Calculated properties

| Compound | Symmetry | Case | Theory | V/N [Å³/atom] | experiment |
|---|---|---|---|---|---|
| B8 aluminum arsenide | - | under biaxial strain of -1.2% in the (0001) plane | optB88-vdW | 18.9 | unstrained AlAs (F-43m): volume 22.67 Å³/atom (diffraction) |
| rhombohedral TiTa<sub>3</sub>Zr<sub>2</sub>N<sub>6</sub> | R32 | - | PET-OMat-S (machine-learned potential) | 11.0 | - |
| PdZnSb2 | P-3m1, trigonal | - | r2SCAN+SOC | 21.6 | - |
| rhombohedral ordered Si<sub>0.5</sub>Ge<sub>0.5</sub> | R3 | - | GAM | 20.3 | - |
| tetragonal Pt<sub>3</sub>Al | I4/mcm | - | r2SCAN+SOC | 14.7 | - |
| Sn3TeSe5 | P3m1 | - | BEEF-vdW | 30.5 | - |
| rhombohedral BaCaBiSbO<sub>6</sub> | R3 | - | PBEsol+D3(BJ) | 14.5 | - |
| rhombohedral Rb<sub>2</sub>AuH | R-3m | - | HSE06 | 35.8 | - |
| hexagonal NaClF<sub>2</sub> | P6<sub>3</sub>/mmc | - | r2SCAN | 16.5 | - |
| cubic MnCo<sub>2</sub>Al | Fm-3m | under biaxial strain of +1.2% in the (111) plane | AM05 | 11.3 | - |
| tetragonal Mo<sub>3</sub>Rh<sub>2</sub>Cu<sub>3</sub> | P-4m2 | - | PET-OMat-S (machine-learned potential) | 14.0 | - |
| tetragonal CuNbAl<sub>2</sub> | P4/mmm | - | r2SCAN | 14.8 | - |